First-principles data

Calculations on tetragonal NbVO4 in I4_1md (uniaxial [001] strain of -3%) with GGA-PBEsol yield a lattice parameter a of 6.684 Å, a c of 5.711 Å, a D_calc of 5.412 g/cm3, a mean distance to the closest neighbouring atom of 1.947 Å, a shortest V–X distance (X in the first shell) of 1.948 Å and a distance from vanadium to the furthest atom in its first coordination sphere of 1.980 Å.

Calculations on Sr2TiMnO6 in P4/mmm with GGA-PBEsol (remark: not the ground state) yield a lattice parameter a of 3.852 Å, a c of 7.641 Å, a D_calc of 5.478 g/cm3 and a mean distance to the closest neighbouring atom of 2.058 Å.

Calculations on orthorhombic Fe2CoPt3Ni2 in Pmm2 (under biaxial strain of +1% in the (001) plane) with GGA-PBEsol yield a lattice parameter a of 3.744 Å, a unit cell dimension b of 3.757 Å, a c of 7.219 Å, a D_calc of 14.28 g/cm3, a mean distance to the closest neighbouring atom of 2.582 Å and a shortest Pt–X distance (X in the first shell) of 2.567 Å.

With GGA-PBE, we obtain for tetragonal CaLa4CdSe8 in I-4 a lattice parameter a of 8.974 Å, a c of 9.256 Å, a D_calc of 5.970 g/cm3 and a mean distance to the closest neighbouring atom of 2.946 Å.

Calculations on rhombohedral Ho4Mn3B6 in R-3m with GGA-PBE yield a lattice parameter a of 5.319 Å and a c of 21.18 Å.

Calculations on orthorhombic AgAuS in Cmcm (under biaxial strain of +0.75% in the (001) plane) with GGA-PBEsol yield a lattice parameter a of 4.495 Å, a unit cell dimension b of 7.228 Å, a c of 7.377 Å, a D_calc of 9.337 g/cm3, a mean distance to the closest neighbouring atom of 2.391 Å and a shortest Ag–X distance (X in the first shell) of 2.415 Å. Measurements on unstrained AgAuS (petrovskaite) find a density of 9.44 g/cm³ (X-ray density).

With GGA-PBE, we obtain for NaNCO in R3m (+1.6% uniaxial strain along [0001]) a lattice parameter a of 3.662 Å, a c of 15.43 Å, a D_calc of 1.807 g/cm3, a mean distance to the closest neighbouring atom of 1.524 Å, a shortest N–X distance (X in the first shell) of 1.195 Å and a distance from nitrogen to the furthest atom in its first coordination sphere of 1.195 Å. Measurements on unstrained NaNCO (F5_1 type, R3m) find a density of 1.937 g/cm³. Measurements on unstrained NaNCO (R3m) find a = 3.576, c = 15.1 Å.

Calculations on hexagonal Rh5B4 in P6_3/mmc with GGA-PBEsol yield a lattice parameter a of 3.314 Å, a c of 20.09 Å, a D_calc of 9.696 g/cm3, a mean distance to the closest neighbouring atom of 2.119 Å, a shortest Rh–X distance (X in the first shell) of 2.068 Å and a distance from rhodium to the furthest atom in its first coordination sphere of 2.274 Å. Experiment gives it a = 3.306, c = 20.394 Å (hexagonal) and a density of 9.6 g/cm³ (hexagonal, theoretical density from lattice).

Calculations on tetragonal InGa4As5 in I-4m2 (under biaxial strain of -1% in the (110) plane) with GGA-PBEsol yield a lattice parameter a of 4.059 Å, a c of 28.50 Å, a D_calc of 5.433 g/cm3, a mean distance to the closest neighbouring atom of 2.466 Å, a shortest In–X distance (X in the first shell) of 2.590 Å and a distance from indium to the furthest atom in its first coordination sphere of 2.590 Å.

Calculations on tetragonal FePdNiPt in P4/mmm (under biaxial strain of +2.4% in the (001) plane) with GGA-PBEsol yield a lattice parameter a of 3.866 Å, a c of 7.094 Å, a D_calc of 13.03 g/cm3, a mean distance to the closest neighbouring atom of 2.578 Å, a shortest Ni–X distance (X in the first shell) of 2.531 Å and a distance from nickel to the furthest atom in its first coordination sphere of 2.734 Å.

Calculations on Sr2NbGaO6 in Fm-3m with GGA-PBE yield a lattice parameter a of 7.973 Å, a D_calc of 5.686 g/cm3 and a mean distance to the closest neighbouring atom of 2.155 Å.

Calculations on rhombohedral Y2ScAlN4 in R3m with GGA-PBEsol yield a lattice parameter a of 3.250 Å, a c of 31.52 Å, a D_calc of 5.284 g/cm3 and a mean distance to the closest neighbouring atom of 2.268 Å.

Calculations on tetragonal ZrVTe8 in P422 (uniaxial [110] strain of -1%) with GGA-PBEsol yield a lattice parameter a of 6.406 Å, a c of 6.907 Å, a D_calc of 6.813 g/cm3, a mean distance to the closest neighbouring atom of 2.825 Å, a shortest Te–X distance (X in the first shell) of 2.813 Å and a distance from tellurium to the furthest atom in its first coordination sphere of 2.936 Å.

With PBE+D3(BJ), we obtain for orthorhombic CdSnO2 in Imma a lattice parameter a of 5.553 Å, a unit cell dimension b of 5.832 Å, a c of 8.421 Å, a D_calc of 6.409 g/cm3 and a mean distance to the closest neighbouring atom of 2.213 Å.

Calculations on hexagonal YMg3Si2 in P6/mmm (under an applied pressure of 0.5 GPa) with GGA-PBEsol yield a lattice parameter a of 5.694 Å, a c of 4.276 Å, a D_calc of 3.014 g/cm3, a mean distance to the closest neighbouring atom of 2.795 Å, a shortest Mg–X distance (X in the first shell) of 2.697 Å and a distance from magnesium to the furthest atom in its first coordination sphere of 2.847 Å.

With PBE+D3(BJ), we obtain for monoclinic HfTaS2Se2 in Pm (under biaxial strain of -1.5% in the (100) plane) a lattice parameter a of 5.962 Å, a unit cell dimension b of 3.448 Å, a c of 5.998 Å, a D_calc of 7.831 g/cm3, a mean distance to the closest neighbouring atom of 2.517 Å and a shortest Se–X distance (X in the first shell) of 2.587 Å.

With GGA-PBEsol, we obtain for Cd2MgS3 in P3m1 a lattice parameter a of 4.086 Å, a c of 9.976 Å, a D_calc of 3.975 g/cm3, a mean distance to the closest neighbouring atom of 2.485 Å, a shortest Cd–X distance (X in the first shell) of 2.517 Å and a distance from cadmium to the furthest atom in its first coordination sphere of 2.528 Å.

Calculations on monoclinic In4GaAlAs6 in Cm (under an applied pressure of 3 GPa) with r²SCAN yield a lattice parameter a of 18.15 Å, a unit cell dimension b of 4.151 Å, a c of 8.301 Å, a D_calc of 5.486 g/cm3, a mean distance to the closest neighbouring atom of 2.520 Å and a shortest In–X distance (X in the first shell) of 2.586 Å.

With DFT-LDA, we obtain for MnZnTe2 in Pnnm a lattice parameter a of 5.372 Å, a unit cell dimension b of 7.287 Å, a c of 4.174 Å, a D_calc of 7.632 g/cm3, a mean distance to the closest neighbouring atom of 2.694 Å and a shortest interatomic distance involving Zn of 2.686 Å.

Calculations on SnAl2 in Immm (at 4 GPa) with GGA-PBE yield a lattice parameter a of 3.035 Å, a unit cell dimension b of 3.876 Å, a c of 9.957 Å, a D_calc of 4.895 g/cm3, a mean distance to the closest neighbouring atom of 2.874 Å and a shortest Sn–X distance (X in the first shell) of 3.035 Å.

Calculations on tetragonal rubidium tetrachloropalladate(II) in P4/mmm with GGA-PBE yield a lattice parameter a of 7.337 Å, a c of 4.438 Å, a D_calc of 2.913 g/cm3, a mean distance to the closest neighbouring atom of 2.646 Å, a shortest Pd–X distance (X in the first shell) of 2.335 Å and a distance from palladium to the furthest atom in its first coordination sphere of 2.335 Å. In the lab, Rb2PdCl4 (P4/mmm) shows a = 7.27 Å (tetragonal, X-ray diffraction).

With r²SCAN, we obtain for orthorhombic MoReS2Te2 in Imm2 a lattice parameter a of 7.014 Å, a unit cell dimension b of 7.348 Å, a c of 10.33 Å, a D_calc of 7.506 g/cm3, a mean distance to the closest neighbouring atom of 2.493 Å and a shortest Re–X distance (X in the first shell) of 2.342 Å.

Calculations on tetragonal Sr2BiNbO6 in I4/m with GGA-PBEsol yield a lattice parameter a of 5.840 Å, a c of 8.547 Å, a D_calc of 6.530 g/cm3 and a mean distance to the closest neighbouring atom of 2.135 Å.

Calculations on hexagonal BaZrCo2Zn8 in P-6m2 (non-spin-polarized) with GGA-PBE yield a lattice parameter a of 5.212 Å, a c of 8.524 Å, a D_calc of 7.199 g/cm3 and a mean distance to the closest neighbouring atom of 2.640 Å.

Calculations on hexagonal Ta2NbN3 in P-6 (under biaxial strain of -2.4% in the (0001) plane) with GGA-PBE yield a lattice parameter a of 5.109 Å, a c of 2.960 Å, a D_calc of 12.33 g/cm3, a mean distance to the closest neighbouring atom of 2.063 Å, a shortest Ta–X distance (X in the first shell) of 2.016 Å and a distance from tantalum to the furthest atom in its first coordination sphere of 2.151 Å.

Calculations on orthorhombic CrMn2Ni3P3 in Amm2 (under biaxial strain of -2% in the (010) plane) with GGA-PBEsol yield a lattice parameter a of 3.369 Å, a unit cell dimension b of 10.17 Å, a c of 5.713 Å, a D_calc of 7.308 g/cm3, a mean distance to the closest neighbouring atom of 2.229 Å and a shortest Mn–X distance (X in the first shell) of 2.327 Å.

With r²SCAN, we obtain for monoclinic HfZrTa2O8 in Pm (uniaxial [100] strain of -1.5%) a lattice parameter a of 5.312 Å, a unit cell dimension b of 3.309 Å, a c of 7.826 Å, a D_calc of 9.555 g/cm3, a mean distance to the closest neighbouring atom of 2.065 Å and a shortest Hf–X distance (X in the first shell) of 2.050 Å.

Calculations on tetragonal Cd3SSe2 in I-4m2 with GGA-PBEsol yield a lattice parameter a of 4.248 Å, a c of 17.98 Å, a D_calc of 5.395 g/cm3 and a mean distance to the closest neighbouring atom of 2.586 Å.

Calculations on rhombohedral Ge2Pb3C3Sn2 in R3m with DFT-LDA yield a lattice parameter a of 3.597 Å, a c of 56.37 Å, a D_calc of 8.206 g/cm3 and a mean distance to the closest neighbouring atom of 2.360 Å.

With GGA-PBEsol, we obtain for monoclinic Y2ScInN4 in P2/m (under biaxial strain of -0.8% in the (001) plane) a lattice parameter a of 5.698 Å, a unit cell dimension b of 3.318 Å, a c of 5.834 Å, a D_calc of 6.315 g/cm3, a mean distance to the closest neighbouring atom of 2.320 Å and a shortest N–X distance (X in the first shell) of 2.293 Å.

Calculations on orthorhombic TaWO4 in Cmmm (under biaxial strain of +1% in the (001) plane) with GGA-PBE yield a lattice parameter a of 7.125 Å, a unit cell dimension b of 7.169 Å, a c of 2.770 Å, a D_calc of 10.07 g/cm3, a mean distance to the closest neighbouring atom of 2.027 Å and a shortest Ta–X distance (X in the first shell) of 2.050 Å.

With GGA-PBE, we obtain for orthorhombic yttrium(III) fluoride in Pnma (under biaxial strain of +3% in the (001) plane) a lattice parameter a of 6.379 Å, a unit cell dimension b of 7.129 Å, a c of 4.465 Å, a D_calc of 4.773 g/cm3, a mean distance to the closest neighbouring atom of 2.291 Å and a shortest Y–X distance (X in the first shell) of 2.267 Å. In the lab, YF3 (Pnma) shows a = 6.354, b = 6.854, c = 4.395 Å (diffraction, on the paper's own axes). In the lab, unstrained YF3 (orthorhombic YF3 type, Pnma) shows a density of 5.069 g/cm³ (X-ray density, X-ray diffraction).